- CoRuB<sub>2</sub> (P2<sub>1</sub>/m, No. 11): MACE-MPA-0 (machine-learned potential) (remark: doubtful: it relaxed to a cell whose proportions differ from the given one's by over 8%; without LO-TO splitting) top zone-centre optical mode 645 cm⁻¹
- ordered GaTe<sub>0.5</sub>Se<sub>0.5</sub> (P3m1, No. 156), -0.8% isotropic strain within the (0001) plane: PBE+D3(BJ) E<sub>strained</sub> − E<sub>unstrained</sub> 1.263 meV/atom, average of the two in-plane principal stresses (tension taken as positive) -0.812 GPa
- Sn5Te4 (I4/mmm): LAK (remark: doubtful: it includes the strain energy of another functional's geometry) formation energy from the elements 0.14 eV/atom
- Al<sub>5</sub>InP<sub>6</sub> (Cm, No. 8): PET-OMat-S (machine-learned potential) lowest ω<sub>opt</sub>(Γ) (< 0 if imaginary) 60.24 cm⁻¹
- ZrHfSrBaO<sub>6</sub> (P4<sub>2</sub>/mmc, No. 131): MACE-MPA-0 (machine-learned potential) atomic volume 14.8 Å3/atom
- palladium thiophosphate (P-3m1, No. 164), +3% [1-100] uniaxial strain: PBE+D3(BJ) calculated smallest valence-to-conduction band gap at the same k-point 1.575 eV
- cerium monoxide (Fm-3m, No. 225), -1.5% isotropic strain within the (111) plane: r2SCAN meta-GGA average electron speed at the Fermi level 2.119 10⁵ m/s, E<sub>strained</sub> − E<sub>unstrained</sub> 5.933 meV/atom, average of the two in-plane principal stresses (tension taken as positive) -3.686 GPa
- Pb3Si5 (Cm): r²SCAN+rVV10 (remark: doubtful: it includes the strain energy of another functional's geometry) formation energy from the elements 0.31 eV/atom
- WCo5 (P2/m), on the lattice of WMo5: DFT (PBEsol) total magnetic moment per atom 1.39 μB per atom
- CuHFCl (R3m), +1% biaxial strain in the (0001) plane: DFT-LDA calculated energy gap 0.96 eV
- TaVNb2O10 (Cm): DFT (PBEsol) (remark: doubtful) electron effective mass m* 0.59 m₀
- NiCo<sub>6</sub>W<sub>3</sub>Nb<sub>3</sub> (Cm, No. 8): DFT-LDA near-Fermi-level density of states (DOS, window half-width ≈ 0.4 eV) 1.127 states/eV per atom
- wurtzite boron monoarsenide (P6<sub>3</sub>mc, No. 186): revPBE+D3 atomic volume 13.8 Å3/atom; vs observed: BAs (F-43m): volume = 13.63 Å³/atom (diffraction)
- Al<sub>2</sub>GaSc<sub>2</sub>Sb<sub>5</sub> (Cm, No. 8), Cm ordered phase, 50% dissimilar pairs: DFT (PBEsol) hole eff. mass (directional harmonic avg.) 0.375 m₀, energy per atom referenced to the Imm2 atomic arrangement 2.725 meV/atom
- rock-salt tantalum(IV) carbide: DFT (PBE) formation energy from the elements -0.64 eV/atom; vs observed: formation enthalpy = -146.5 kJ/mol (298 K)
- Al2BiAs (P-4m2): SevenNet-l3i5 (machine-learned potential) formation energy from the elements -0.14 eV/atom